Simulation summary

Pu4BiP3 in Pm-3m by PET-OMat-S (machine-learned potential) → shear modulus (Hill average) 41.59 GPa, Young's modulus (Hill average) 104.0 GPa, elastic constant C11 188.2 GPa, elastic constant C12 9.73 GPa, elastic constant C44 23.54 GPa, Poisson's ratio (Hill average) 0.250
monoclinic C₆H₉AlF₃NO in P2₁/c by vdW-DF-C09 → volume 9.2 Å³/atom
trigonal Ir₅Co₇ in P3m1 by SevenNet-0 (machine-learned potential) (remark: not the ground state) → volume 12.7 Å³/atom
MoPd in R-3m by optB88-vdW → density of states within about 0.2 eV of the Fermi level 1.082 states/eV per atom, mean Fermi velocity 5.249 10⁵ m/s
tetragonal VNi in P4/mmm, +0.5% strain applied along the [001] axis by DFT (PBEsol) → density of states within about 0.2 eV of the Fermi level 0.910 states/eV per atom, mean Fermi velocity 3.693 10⁵ m/s, energy relative to the unstrained cell 0.184 meV/atom, uniaxial stress, positive in tension 1.377 GPa
B20 CoGe, (111) plane strained biaxially by +1.5%, remaining dimensions unchanged by HSE06 hybrid DFT → calculated band gap 0.00 eV; vs expt.: unstrained CoGe (P213): band gap = 0 eV (metallic, no gap)
CaLaGdCu6 in P63/mmc by DFT (PBEsol) → formation energy -0.14 eV/atom
monoclinic Sr₂Pt₆Si in C2/m by DFT (PBEsol) → density of states within about 0.2 eV of the Fermi level 0.337 states/eV per atom
trigonal BaHg₂P₂ in P3̄m1 by DFT (PBEsol) → elastic constant C33 89.51 GPa, elastic constant C44 10.59 GPa, Poisson's ratio (Hill average) 0.329, longitudinal speed of sound in a polycrystal 3.324 km/s, transverse speed of sound in a polycrystal 1.679 km/s, elastic Debye temperature 192.0 K
hexagonal ordered Hf₀.₅Zr₁.₅PbAs in P6̄m2 by HSE06 hybrid DFT → density of states within about 0.4 eV of the Fermi level 0.595 states/eV per atom
cubic ordered ZrAuAl₀.₂₅Ga₀.₇₅ in P4̄3m, +1% strain applied along the [001] axis by LDA+SOC → energy relative to the unstrained cell 0.719 meV/atom, uniaxial stress, positive in tension 1.164 GPa
SnSeTe in P3m1, on the lattice of PtSeTe by rev-vdW-DF2 → mean distance to the nearest neighbour 2.763 Å, mean distance from the Sn site to its 6 nearest neighbours 2.782 Å
monoclinic Ca₄Ni₄Al in C2/m, biaxial ε∥ = -0.75%, (010) plane by HISS → density of states within about 0.2 eV of the Fermi level 0.351 states/eV per atom, energy relative to the unstrained cell 0.819 meV/atom, mean in-plane stress, positive in tension -0.812 GPa
KHSO3 in P-1 by DFT (PBEsol) → formation energy -1.52 eV/atom
monoclinic K₂AuLiTe₂ in C2/m by HSE06 hybrid DFT → calculated smallest direct gap 2.481 eV, median energy of the optical transitions 5.202 eV
cubic AlAs in Pa3̄ by r2SCAN meta-GGA → volume 21.1 Å³/atom; vs expt.: AlAs (F-43m): volume = 22.67 Å³/atom (diffraction)
monoclinic Mg₂PbZnSe₄ in Pm by HSE06 hybrid DFT → calculated smallest direct gap 2.352 eV, median energy of the optical transitions 5.783 eV
hexagonal Ti₄MoCN₂ in P6̄m2 by r2SCAN meta-GGA → density of states within about 0.2 eV of the Fermi level 0.547 states/eV per atom
cubic PbTiO₃ in Pm3̄m by HSE06 hybrid DFT (remark: doubtful: it includes the strain energy of another functional's geometry) → formation energy -2.39 eV/atom; vs expt.: PbTiO3 (P4mm): formation enthalpy = -1195 kJ/mol, or -2.4765 eV/atom (298 K)
2H-YCuO₂, biaxial ε∥ = +2.4%, (101̄0) plane by PET-OMAD-S+D3(BJ) (machine-learned potential) → volume 15.2 Å³/atom
tetragonal MoFe₂Pt₃ in P4/mmm, biaxial ε∥ = -2.4%, (001) plane by EAM (force field) → volume 13.7 Å³/atom
tetragonal Ag₄Al₃ in I4mm, (001) plane strained biaxially by +2.4%, remaining dimensions unchanged by DFT (PBEsol) (remark: doubtful) → density of states within about 0.2 eV of the Fermi level 0.380 states/eV per atom
monoclinic ZrSeTe in P2₁/m, under 8 GPa by rev-vdW-DF2 → volume 23.7 Å³/atom
rhombohedral V₃Cr₂C₂N₃ in R3m by DFT (PBEsol) → volume 8.5 Å³/atom
PbHfS3 in R3c by GLLB-SC → mean electron effective mass 0.47 m_e
cubic Mg₂Ge, uniaxial ε_[001] = +2%, ε⊥ = 0 by mTASK → calculated smallest direct gap 2.719 eV; vs expt.: unstrained Mg2Ge (Fm-3m): smallest direct gap = 1.64 eV
orthorhombic ordered VTa₀.₅Nb₀.₅O₄ in Pnc2, under 12 GPa by DFT-LDA → net magnetic moment 0.29 μB/atom
ScTi3N4 in P63/mmc by GFN1-xTB (tight binding) → volume 9.7 Å³/atom
GeTiO3 in P4mm, at 8 GPa by HSE06 hybrid DFT → lattice constant a 3.711 Å, lattice constant c 4.170 Å, density 4.873 g/cm³, mean distance to the nearest neighbour 1.888 Å, shortest distance from Ti to its first shell of neighbours 1.694 Å, longest distance from Ti to its first shell of neighbours 1.694 Å
monoclinic LaSc₃As₄Se₄ in Pm by HSE06 hybrid DFT → volume 21.1 Å³/atom
CrOCl, free-standing 2D crystal, uniaxial strain of +0.5% in the sheet plane, transverse to the shortest primitive vector by LAK → net magnetic moment 1.00 μB/atom
trigonal Ta₃Si₅C₈ in P3m1 by vdW-DF2 → density of states within about 0.4 eV of the Fermi level 0.301 states/eV per atom